| formula | space group | system | lab value | method | volume [Å³ per atom] |
|---|---|---|---|---|---|
| HfZr5N6 | P-6m2, No. 187 | - | - | DFT-PBEsol | 11.7 |
| silicon(IV) oxide (SiO2) | P6_322, No. 182 | at a pressure of 8 GPa | SiO2 (P3221) at ambient pressure: volume = 12.57 Å³/atom (diffraction) | DFT-PBE | 13.8 |